Computed values

BiLiS2 in Fd-3m, cubic was studied in r²SCAN+D4, where its m*_DOS,e equals 2.17 m0, its minimum CB to CB+1 separation ΔE_min around the CBM equals 0.00 eV, its m*e along the lightest axis equals 0.39 m0, its electron effective mass in the heaviest direction equals 0.39 m0, its energy separation to the next conduction band at the CBM equals 0.00 eV and its m*_DOS,h equals 9.02 m0.

Within r²SCAN, SbP in Fm-3m, cubic is found to have a net magnetic moment μ of 0.00 μ_B/atom.

Cu2Ba2K3 in P-6m2, hexagonal was studied in r²SCAN, where its line resistivity at 8 nm linewidth and 300 K (square cross-section, r2SCAN) equals 40.3 micro-ohm cm.

Within r²SCAN, WZnPb2O6 in R3, rhombohedral is found to have a net magnetic moment μ of 0.00 μ_B/atom.

Fe3GaH in Pm-3m was studied in r²SCAN, where its mass density equals 7.80 g/cm³, its energy relative to competing phases equals 23 meV per atom, its cohesive energy Ec equals 3.92 eV atom⁻¹ and its DOS(EF) equals 0.37 per eV per atom.

Within Boltzmann equation in r²SCAN+rVV10, with I's mass set to 210, SmOI in P4/nmm, tetragonal (temperature: 300, mass of: I, mass: 210.0) is found to have a coherence fraction κC/(κP + κC) at 300 K from r2SCAN BTE calculations with one element's mass modified of 1 %, a four-phonon contribution to the total scattering rate of heat-carrying phonons at 300 K with one element's mass modified (BTE, r2SCAN) of 8 % and a κ-weighted median phonon MFP at 300 K with mass substitution on one element (Boltzmann transport, r2SCAN meta-GGA) of 19.4 nm.

Within HSE06, MgI2·2H2O in C2/m is found to have a computed band gap of 4.87 eV.

titanite-type CaGe2O5 in C2/c, monoclinic was studied in r²SCAN+rVV10, where its ΔEf equals -2.35 eV atom⁻¹.

Within r²SCAN+rVV10 with independent particles and r²SCAN+rVV10's gap, where absorption reaches 1 per μm, YScCl3 in C2/m (gap: own, wavelength: 1550, thickness: 500) (remark: by direct transitions alone, 0.10 eV above the indirect gap) is found to have an absorption onset (α = 1 μm⁻¹) of 0.97 eV.

Within r²SCAN, TaHgS2 in Pmc21, orthorhombic (wavelength: 1425, thickness: 10) is found to have a reflectance difference between polarizations at 1425 nm of 57 points.

YVB4 in Cmmm was studied in r²SCAN, for the best-conducting or the mean polarisation, where its lowest plasmon energy ħω_p (highest-conductivity or averaged polarization) equals 19.83 eV.

Pt3YH3 in P63/mmc, hexagonal was studied in r²SCAN, intrinsic part, bands filled at 300 K, where its spin Hall conductivity σSH from the r2SCAN meta-GGA equals 565 ħ/e S/cm and its r²SCAN intrinsic SHC for a spin current polarized along its flow direction equals 443 ħ/e S/cm.

In experiments on W2B (γ, tetragonal, I4/mcm), the density is 17.14 g/cm³. Within r²SCAN, W2B in I4/m is found to have a mass density of 17.07 g/cm³ and an energy relative to competing phases of -14 meV per atom.

LuAgCdSe3 in Imm2 was studied in r²SCAN+rVV10, where its mass density equals 7.65 g/cm³, its energy relative to competing phases equals 55 meV per atom and its cohesive energy Ec equals 3.96 eV atom⁻¹.

Ti2CP in P63/mmc was studied in PBEsol, at 300 K with vibrations, where its V(300 K) from PBEsol including phonons equals 12.35 Å^3/atom.

When CaTl (Pm-3m) is measured, the volume is 28.47 Å³/atom (diffraction). CsCl-type CaTl in Pm-3m was studied in r²SCAN+rVV10, where its V/N equals 28.1 Å^3/atom.

ScRh6P4 in P-6m2 was studied in LDA, where its 1/α at 30.4 nm (TDDFT) equals 12.0 nm, its 1/α at 58.4 nm (TDDFT) equals 7.3 nm, its TD-DFT reflectivity R at λ = 30.4 nm equals 2.0 % and its TD-DFT reflectivity R at λ = 58.4 nm equals 21.7 %.

Within r²SCAN+D4, Ga2GeSe4 in R-3m, rhombohedral is found to have a ΔEf of -0.49 eV atom⁻¹.

yavapaiite-type BaGeP2O8 was studied in r²SCAN, where its ΔEf equals -2.56 eV atom⁻¹.

Within HSE06, Au2CsF7 in P1, triclinic is found to have a computed band gap of 3.97 eV.

Cs2SeI6 in Fm-3m, cubic was studied in HSE06, where its computed min. direct gap equals 1.65 eV.

Within r²SCAN, Mg2SrP2 in P-3m1, trigonal is found to have a mean effective mass m* of the heavier charge carrier of 0.71 m0.

Within HSE06, LaH3F6 in Pm-3, cubic is found to have a high-frequency dielectric constant ε∞ of 2.28, a min ω_opt(Γ) of 96 cm^-1 and a top of the phonon spectrum at Γ with the LO–TO correction applied of 1795 cm^-1.

Pd2Sb2S5 in P-3m1 was studied in r²SCAN, from the optical spectrum, where its ωp,intra equals 1.83 eV.